{"compound": "Ba2Cu2ThO6", "space_group": "I4/mmm", "system": "double counting: following, kelvin: 600", "method": "PBEsol+DMFT at 600 K, paramagnetic", "maximum single-axis long-lived local moment of the paramagnetic phase from DMFT [Bohr magnetons]": 0.9, "highest DMFT-calculated instantaneous local moment along the quantization axis [Bohr magnetons]": 0.95}
{"compound": "calcite-type FeBO3", "method": "DFT (PBE)", "maximum on-site magnetic moment [Bohr magnetons]": 3.72, "μ0M [T]": 0.00, "lowest energy among non-FM spin configurations, referenced to FM [meV per magnetic atom]": -258, "experimental value": "ordered moment = 4.7 μB (for Fe, at 77 K), saturation magnetisation = 0.0115 T (300 K)"}
{"compound": "As2O3", "space_group": "Fdd2", "system": "gap: HSE06, wavelength: 589, thickness: 500", "method": "r2SCAN+D4 with independent particles and HSE06's gap", "IPA optical dielectric constant": 3.30}
{"compound": "La2MgMnO6", "space_group": "I4/m", "method": "DFT (PBE)", "magnetization M [μB/atom]": 0.0}
{"compound": "Cu3MnO5", "space_group": "C2/m", "method": "r2SCAN meta-GGA", "calculated direct band gap [eV]": 0.44}
{"compound": "GdWB2", "space_group": "Pnma", "method": "r2SCAN meta-GGA", "bulk modulus B [GPa]": 191}
{"compound": "K2MnI6", "space_group": "P21/c", "method": "r2SCAN+rVV10", "magnetization M [μB/atom]": 0.3}
{"compound": "AgAl2Cl7", "space_group": "C2", "method": "r2SCAN+rVV10", "mass per unit volume [g cm⁻³]": 2.63, "ΔE vs. competing phases [meV per atom]": 33, "atomisation energy per atom [eV per atom]": 3.57}
{"compound": "RbAuSe2", "space_group": "P2/m", "method": "r2SCAN+rVV10", "bulk modulus B [GPa]": 23}
{"compound": "Na5Ni2F12", "space_group": "C2", "method": "r2SCAN+U", "atomic volume [Å^3/atom]": 13}
{"compound": "Zr8Ti", "space_group": "P-62m", "method": "r2SCAN meta-GGA", "calculated band gap Eg [eV]": 0.0}
{"compound": "Sc2MgGa2", "space_group": "P4/mbm", "method": "r2SCAN meta-GGA", "elastic shear modulus [GPa]": 46, "Young's modulus E [GPa]": 115}
{"compound": "Cs2PbSn", "space_group": "Cc", "method": "r2SCAN+rVV10", "mass per unit volume [g cm⁻³]": 5.14, "ΔE vs. competing phases [meV per atom]": 18, "atomisation energy per atom [eV per atom]": 2.44}
{"compound": "MnVF6", "space_group": "P42nm", "method": "r2SCAN+U", "magnetization M [μB/atom]": 0.0}
{"compound": "Tl2CuAuTe2", "space_group": "Pmn2_1", "method": "r2SCAN+rVV10", "mass per unit volume [g cm⁻³]": 9.83, "ΔE vs. competing phases [meV per atom]": 37, "atomisation energy per atom [eV per atom]": 3.13}
{"compound": "SiH2IF", "space_group": "P2_1/m", "method": "r2SCAN+D4", "calculated direct band gap [eV]": 4.46}
{"compound": "hexagonal Eu2O3", "method": "DFT (PBEsol)", "PBEsol energy gap between non-f states at the valency found in the Hubbard-I limit [eV]": 4.0}
{"compound": "L12 Cu3Au", "space_group": "Pm-3m", "method": "r2SCAN meta-GGA", "bulk modulus B [GPa]": 161, "experimental value": "bulk modulus = 152 GPa"}
{"compound": "CdFeF5", "space_group": "Immm", "method": "r2SCAN meta-GGA", "maximum on-site magnetic moment [Bohr magnetons]": 3.98, "μ0M [T]": 0.00, "lowest energy among non-FM spin configurations, referenced to FM [meV per magnetic atom]": -84}
{"compound": "Li4Ir3SnC", "space_group": "R3", "method": "r2SCAN meta-GGA", "atomic volume [Å^3/atom]": 14}
{"compound": "P2S2F3", "space_group": "Cm", "method": "r2SCAN+D4", "mass per unit volume [g cm⁻³]": 2.25, "ΔE vs. competing phases [meV per atom]": 83}
{"compound": "SbI", "space_group": "C2/m", "method": "rev-vdW-DF2", "magnetization M [μB/atom]": 0.0}
{"compound": "orthorhombic ZnSiN2", "space_group": "Pna21", "method": "derived from the RPA on formation and cohesion (on PBEsol's orbitals)", "ΔEf per N atom (RPA) [eV]": -1.76}
{"compound": "ZnCl2", "space_group": "P-31m", "method": "r2SCAN meta-GGA", "magnetization M [μB/atom]": 0.0}